HSE06 predicts that MgSb2Se4 in Fd-3m, cubic has a computed smallest direct gap of 1.83 eV.
HSE06 predicts that Lu2CdSe4 in Fd-3m, cubic has a computed smallest direct gap of 1.51 eV.
HSE06 gives In3SnPSe3 in P3m1, trigonal a computed smallest direct gap of 0.89 eV.
PBE0 predicts that LiTaOF4 in Imm2, orthorhombic has a computed smallest direct gap of 7.19 eV and a theoretical density of 4.71 g cm⁻³.
HSE06 predicts that α-HfNBr has a computed smallest direct gap of 3.23 eV.
HSE06 predicts that Au2HgAs2 in Cmcm, orthorhombic has a computed smallest direct gap of 0.60 eV.
HSE06 predicts that InCl in P4/nmm has a computed smallest direct gap of 2.84 eV.
Experiment gives NaNbO3 (Pbcm) a smallest direct gap of 4.45 eV (295 K, spectroscopic ellipsometry). HSE06 predicts that NaNbO3 in R3m, rhombohedral has a computed smallest direct gap of 4.86 eV.
HSE06 gives tetragonal SmVO4 in I41/amd, tetragonal (remark: 4f levels left out) a computed smallest direct gap of 4.51 eV.
HSE06 gives MgSnF4 in P-1, triclinic a computed smallest direct gap of 4.69 eV.
HSE06 gives La4BiO4(SO4)(OH)S2 in Pm, monoclinic a computed smallest direct gap of 1.92 eV.
Experimentally, SiO2 (P42/mnm) has an optical gap of 8.75 eV (single crystal, 290 K, optical absorption threshold). r2SCAN+rVV10 gives SiO2 in I4/m, tetragonal a computed smallest direct gap of 6.28 eV.
When AgInS2 (chalcopyrite, I-42d) is measured, the band gap is 1.9 eV. r2SCAN gives AgInS2 in R-3m, rhombohedral a computed smallest direct gap of 0.42 eV.
HSE06 predicts that KNa4Cl5 in R-3m has a computed smallest direct gap of 6.54 eV.
Experiment gives WSe2 (P63/mmc) a smallest direct gap of 1.62 eV (300 K, piezoreflectance). HSE06 predicts that 2H-WSe2 in P63/mmc, hexagonal has a computed smallest direct gap of 1.91 eV.
HSE06 gives alpha-GeTe in R3m a computed smallest direct gap of 1.09 eV.
r2SCAN gives Na2S2O8 in P-1 a computed smallest direct gap of 4.61 eV.
HSE06 gives KLiF2 in Pbca, orthorhombic a computed smallest direct gap of 8.87 eV.
HSE06+D3 gives CsCd2Br5 in Cmmm a computed smallest direct gap of 2.65 eV, a theoretical density of 5.05 g cm⁻³ and a decomposition energy ΔEd (compound minus competing phases) of 62 meV atom⁻¹.
HSE06 predicts that Hg2WO2(TeO3)2 in C2/c, monoclinic has a computed smallest direct gap of 4.29 eV, a computed Eg^SOC of 4.25 eV, a theoretical density of 5.95 g cm⁻³ and a decomposition energy ΔEd (compound minus competing phases) of 36 meV atom⁻¹.
HSE06 gives Sr3Al2As4 in C2/c, monoclinic a computed smallest direct gap of 1.78 eV.
HSE06 gives Cs2SiTe3 in C2/m, monoclinic a computed smallest direct gap of 1.95 eV.
As measured, Bi0.5Na0.5TiO3 (rhombohedral perovskite, R3c) has a band gap of 3.3 eV. r2SCAN predicts that NaBiTi2O6 in R3, rhombohedral has a computed smallest direct gap of 3.19 eV.
HSE06 gives RbAuH2 in I4/mcm, tetragonal a computed smallest direct gap of 3.21 eV.